## cobalt monogermanide [Pm3̄m], (110)-oriented surface, 6.1 Å film
DFT-PBEsol results
work function: 4.8 eV

## Bi1 K2 O6 Sb1 [R3]
DFT-r2SCAN results
calculated E_gap: 1.8 eV

## rutile tin dioxide [P4₂/mnm], (100)-oriented surface, 9.7 Å film
HSE06@PBE results
calculated E_gap: 3.0 eV
measured: bulk SnO2 (P42/mnm): band gap 3.54 eV

## 4H-tin disulfide [P6₃mc], 2D slab, 2 layers
PBE+D3(BJ) results
VBM depth below vacuum: 6.7 eV
measured: SnS2 (P-3m1): ionisation energy 6.44 eV (single crystal, 300 K, slight surface contamination, possible band bending, XPS)

## α-quartz silica, (0001)-oriented surface, 7.4 Å film
HSE06@PBE results
calculated minimum direct band gap: 5.437 eV
measured: bulk SiO2 (P42/mnm): optical gap 8.75 eV (single crystal, 290 K, optical absorption threshold)

## I1 In1 Te1 [P2₁/c]
r²SCAN+D3(BJ) results
electron band mass: 0.83 m_e

## palladium monogermanide, (001) slab, about 10 Å thick, with Si for the outermost Ge
rVV10 results
remark: doubtful
N(E) within ~0.2 eV of EF: 0.553 states/eV per atom

## yttrium platinum bismuthide [F4̄3m], (110)-oriented surface, 9.5 Å film
MACE-MPA-0+D3(BJ) (machine-learned potential) results
surface energy per unit area: 1.4 J/m2

## Hf3 S1 Se7 Zr1 [Cm]
PBE+D3(BJ) results
calculated minimum direct band gap: 0.237 eV

## CuPt-ordered InAlP2 [R3m], (11-20) surface, 4.0 Å film
PBE+D3(BJ) results
calculated minimum direct band gap: 2.193 eV
measured: Al0.5In0.5P (alloy, F-43m): smallest direct gap 2.69 eV (film, 5 K)

## calcium copper oxychloride [I4/mmm], (100)-oriented surface, 5.7 Å film
DFT-r2SCAN results
remark: doubtful
N(E) within ~0.2 eV of EF: 0.236 states/eV per atom

## MgZn4S5 [R3m]
DFT (LDA) results
unit-cell edge length a: 3.786 Å
length of lattice vector c: 46.57 Å
ρ_calc: 3.844 g/cc
mean nearest-neighbor separation: 2.305 Å
shortest interatomic distance d_min: 2.295 Å

## Cu2InGaO4 [P-3m1], (10-10) surface, 13.6 Å film
revPBE+D3(BJ) results
VBM depth below vacuum: 4.8 eV

## Ge5 S1 Te4 [Cm], (010)-oriented surface, 8.3 Å film
DFT-PBE results
electron affinity χ: 4.0 eV

## sodium lanthanum titanate [P4/mmm]
DFT-PBEsol results
unit-cell edge length a: 3.849 Å
length of lattice vector c: 7.788 Å
ρ_calc: 5.090 g/cc
mean nearest-neighbor separation: 2.075 Å
Na–neighbour distance averaged over the 12 closest atoms: 2.799 Å

## Mo1 Se1 Te1 [P6̄m2], substitutional W impurity at the Mo site (W_Mo) (next to 6 Te), 1 in 8
PBE+D3(BJ) results
substitution energy E_sub: 0.6 eV

## La2 Se3 Y1 [Immm]
PET-OMAD-S (machine-learned potential) results
volume per atom: 26 Å3/atom

## Cd3 O4 Zn1 [Pm3̄m]
PBE+D3(BJ) results
remark: doubtful: it includes the strain energy of another functional's geometry
mixing enthalpy with respect to Fm3̄m CdO and Fm3̄m ZnO: 69.76 meV atom⁻¹

## In1 N3 Sc1 Y1, (010) slab, about 7 Å thick (on the ordered crystal's own axes), with Al for the outermost Y
DFT-PBE results
VBM depth below vacuum: 4.7 eV

## willemite-II silicon nitride, substitutional B impurity at the Si site (B_Si), 1 in 12
DFT (LDA) results
net spin magnetisation per cell: 1.002 μB
largest atomic spin magnetic moment: 0.039 μB

## S6 Sn2 Zr1, neutral vacant S site (Va_S) (next to 2 Sn and 1 Zr) in a sheet, 27-atom cell
SCAN results
remark: doubtful
electron affinity χ: 5.4 eV

## CuO [P42/mmc], neutral O vacancy, 32-atom cell
DFT-PBEsol results
average outward movement of the atoms coordinating the defect site: -0.167 Å
maximum change in position of a host atom: 0.171 Å

## Ba4 Ge1 O12 Si3 [P1]
vdW-DF-cx results
remark: doubtful: it includes the strain energy of another functional's geometry
mixing enthalpy with respect to P212121 BaGeO₃ and P212121 BaSiO₃: 2.217 meV atom⁻¹

## Ag3 Au1 [P6̄m2], substitutional Pt impurity at the Au site (Pt_Au), 11.1% Pt
vdW-DF results
N(E) within ~0.4 eV of EF: 0.297 states/eV per atom

## CuAuTe [Cmcm], (010) surface, 4.4 Å film
DFT-PBEsol results
N(E) within ~0.2 eV of EF: 0.326 states/eV per atom

## Si2GeN4 [Fd-3m]
PBE+D3(BJ) results
remark: doubtful: it includes the strain energy of another functional's geometry
mixing enthalpy with respect to Fd3̄m Si₃N₄ and Fd3̄m Ge₃N₄: -50.95 meV atom⁻¹

## Br1 I1 K1 Li1 [Cm]
HSEsol results
calculated E_gap: 4.6 eV

## zirconium titanate [P2₁/m], neutral vacant O site (Va_O) (site 3 of 4), 24-atom cell
DFT-PBEsol results
average outward movement of the atoms coordinating the defect site: 0.024 Å
maximum change in position of a host atom: 0.215 Å

## H4SnN2F2 [C2/m], sheet, 2 layers
DFT-r2SCAN results
calculated minimum direct band gap: 4.112 eV

## hafnium diselenide [P2₁/c], (001)-oriented surface, 13.2 Å film
RPBE results
remark: doubtful: it includes the strain energy of another functional's geometry
surface energy per unit area: 0.5 J/m2

## hexacelsian (barium aluminosilicate) [P3̄], substitutional Ga impurity at the Si site (Ga_Si), 1 in 6
PBE+D3(BJ) results
net spin magnetisation per cell: 1 μB
largest atomic spin magnetic moment: 0.448 μB

## Al1 In3 P4 [P4̄2m], under -2.4% of biaxial strain in the (001) plane
DFT-PBEsol results
unit-cell edge length a: 5.655 Å
length of lattice vector c: 5.896 Å